{"compound": "C₆H₁₆O₁₄", "space_group": "P-1", "system": "under 2 GPa pressure", "method": "HSE06+D3", "unit-cell edge length a [Å]": 6.007, "b [Å]": 6.732, "c-axis length [Å]": 7.100, "mass per unit volume [g cm⁻³]": 2.112, "⟨d_NN⟩ [Å]": 1.050, "shortest center-to-vertex distance in the H coordination polyhedron [Å]": 0.972}
{"compound": "Mn₃CuAl₄", "space_group": "Pmmm", "system": "(001) in-plane biaxial strain of +2.4%", "method": "DFT-PBEsol", "unit-cell edge length a [Å]": 2.918, "b [Å]": 4.276, "c-axis length [Å]": 8.255, "mass per unit volume [g cm⁻³]": 5.422, "⟨d_NN⟩ [Å]": 2.521, "shortest center-to-vertex distance in the Cu coordination polyhedron [Å]": 2.549}
{"compound": "C₄H₁₀N₂O₄", "space_group": "Pccn", "system": "(010) in-plane biaxial strain of -2%", "method": "r²SCAN+D3(BJ)", "unit-cell edge length a [Å]": 7.472, "b [Å]": 8.667, "c-axis length [Å]": 10.02, "mass per unit volume [g cm⁻³]": 1.537, "⟨d_NN⟩ [Å]": 1.119, "shortest center-to-vertex distance in the O coordination polyhedron [Å]": 1.246, "experiment": "C4H10N2O4 (Pccn): a = 7.782, b = 8.642, c = 10.23 Å (293 K, diffraction, on the paper's own axes)"}
{"compound": "In₅AlP₅Sb", "space_group": "P3m1", "method": "DFT-r2SCAN", "unit-cell edge length a [Å]": 4.193, "c-axis length [Å]": 20.67, "mass per unit volume [g cm⁻³]": 4.631, "⟨d_NN⟩ [Å]": 2.531}
{"compound": "V₃Pd₇", "space_group": "C2/m", "system": "without spin polarization", "method": "DFT-r2SCAN", "unit-cell edge length a [Å]": 13.90, "b [Å]": 3.827, "c-axis length [Å]": 5.465, "mass per unit volume [g cm⁻³]": 10.43, "⟨d_NN⟩ [Å]": 2.658}
{"compound": "SnTaO₃", "space_group": "C2", "system": "(100) in-plane biaxial strain of -0.8%", "method": "DFT-r2SCAN", "unit-cell edge length a [Å]": 5.341, "b [Å]": 9.112, "c-axis length [Å]": 6.998, "mass per unit volume [g cm⁻³]": 6.953, "⟨d_NN⟩ [Å]": 2.029, "shortest center-to-vertex distance in the Ta coordination polyhedron [Å]": 1.927}
{"compound": "InGa3BAs5", "space_group": "R3m", "system": "at 6 GPa", "method": "DFT-r2SCAN", "unit-cell edge length a [Å]": 3.856, "c-axis length [Å]": 47.98, "mass per unit volume [g cm⁻³]": 5.721, "⟨d_NN⟩ [Å]": 2.314, "shortest center-to-vertex distance in the Ga coordination polyhedron [Å]": 2.371, "longest center-to-vertex distance in the Ga coordination polyhedron [Å]": 2.396}
{"compound": "GaAlB₂As₄", "space_group": "Amm2", "method": "DFT-HSE06", "unit-cell edge length a [Å]": 3.649, "b [Å]": 7.296, "c-axis length [Å]": 10.78, "mass per unit volume [g cm⁻³]": 4.836, "⟨d_NN⟩ [Å]": 2.213}
{"compound": "Ti₄TaC₅", "space_group": "I4/m", "system": "under 15 GPa pressure", "method": "DFT-r2SCAN", "unit-cell edge length a [Å]": 6.777, "c-axis length [Å]": 4.290, "mass per unit volume [g cm⁻³]": 7.290, "⟨d_NN⟩ [Å]": 2.126, "shortest center-to-vertex distance in the Ti coordination polyhedron [Å]": 2.121, "longest center-to-vertex distance in the Ti coordination polyhedron [Å]": 2.152}
{"compound": "As₂S₂Se", "space_group": "R-3m", "system": "(0001) in-plane biaxial strain of +1.5%", "method": "HSE06+D3", "unit-cell edge length a [Å]": 3.690, "c-axis length [Å]": 27.39, "mass per unit volume [g cm⁻³]": 4.519, "⟨d_NN⟩ [Å]": 2.549, "shortest center-to-vertex distance in the As coordination polyhedron [Å]": 2.493, "longest center-to-vertex distance in the As coordination polyhedron [Å]": 2.770}
{"compound": "VRuCo2", "space_group": "P4/mmm", "method": "DFT-PBEsol", "unit-cell edge length a [Å]": 3.554, "c-axis length [Å]": 3.604, "mass per unit volume [g cm⁻³]": 9.845, "⟨d_NN⟩ [Å]": 2.513}
{"compound": "Zr₂PdSi₂", "space_group": "Immm", "system": "under 3 GPa pressure", "method": "DFT-r2SCAN", "unit-cell edge length a [Å]": 3.788, "b [Å]": 5.375, "c-axis length [Å]": 8.198, "mass per unit volume [g cm⁻³]": 6.865, "⟨d_NN⟩ [Å]": 2.541, "shortest center-to-vertex distance in the Pd coordination polyhedron [Å]": 2.423}